According to TPSS, Rb2Mg8YLuSb8 in #12 (ε_biax = +2% in the (001) plane) (remark: doubtful) has an electron effective mass m* of 0.28 m0.

According to GLLB-SC, ZnHgSSe in P3m1 has an electron effective mass m* of 0.08 m0.

At the revPBE+D3 level, BaAl2B2O7 in #155 (ε_biax = +1.5% in the (0001) plane) shows an electron effective mass m* of 0.55 m0.

At the PBEsol level, BaMgTe2O7 in #40 (uniaxial [100] strain of +3%, laterally clamped) shows an electron effective mass m* of 1.14 m0.

According to LDA, GaAl2BP4 in #25 has an electron effective mass m* of 0.41 m0.

At the PBE level, LaYAl2O6 in #123 (shear strain of +2.25% between the [110] and [001] directions) shows an electron effective mass m* of 0.52 m0.

According to r2SCAN, K3TaO8 in #121 (ε_biax = -0.8% in the (001) plane) has an electron effective mass m* of 1.55 m0.

At the r2SCAN level, Pb3STe2 in #139 (ε_biax = -1.6% in the (001) plane) shows an electron effective mass m* of 0.19 m0.

According to PBE, a sheet of Bi2S3 (+1.5% uniaxial strain along a shortest lattice vector) has an electron effective mass m* of 0.15 m0.

At the r2SCAN+D3(BJ) level, Cu2InAlO4 in #164 shows an electron effective mass m* of 0.56 m0.

At the PBE+D3(BJ) level, a nanosheet of MgI2 shows an electron effective mass m* of 0.88 m0.

According to rSCAN, WMoO6 in P4mm (remark: doubtful) has an electron effective mass m* of 0.25 m0.

According to GLLB-SC, Ca3Al2N4 in C2/c has an electron effective mass m* of 0.37 m0.

According to PBEsol, ordered Hf0.25Zr0.75Se2 in #215 has an electron effective mass m* of 0.22 m0.

At the PBEsol level, spinel CoGa2O4 (remark: doubtful) shows an electron effective mass m* of 1.96 m0.

At the GFN1-xTB (tight binding) level, NaAg3I4 in #215 (ε_biax = -0.75% in the (001) plane) shows an electron effective mass m* of 0.27 m0.

According to WC, Na2ZnTe2 in #14 has an electron effective mass m* of 0.17 m0.

At the PBEsol+D3 level, gamma-CuI in F-43m (-1.5% biaxial strain in the (111) plane) shows an electron effective mass m* of 0.17 m0. Experimentally, unstrained CuI (F-43m) has an electron mass of 0.3 m_e (quoted handbook value).

At the PBEsol level, Sc2InAl3Cd3O12 in Cm (on the lattice of Sc2InAl3Mg3O12) shows an electron effective mass m* of 0.42 m0.

According to PBE, cubic PbZrO3 in Pm-3m has an electron effective mass m* of 0.28 m0.

At the PW91 level, PbAl2ZrO6 in #155 shows an electron effective mass m* of 2.06 m0.

At the r2SCAN level, Zn3Al2SnO8 in #8 (in the Cd3Al2SnO8 lattice) shows an electron effective mass m* of 0.26 m0.

According to GLLB-SC, InGaAl2Se6 in Cm (+1.2% biaxial strain in the (001) plane) has an electron effective mass m* of 0.31 m0.

According to PBE, ordered Na0.25Li1.75O in #8 (ε_biax = +1% in the (010) plane) has an electron effective mass m* of 0.65 m0.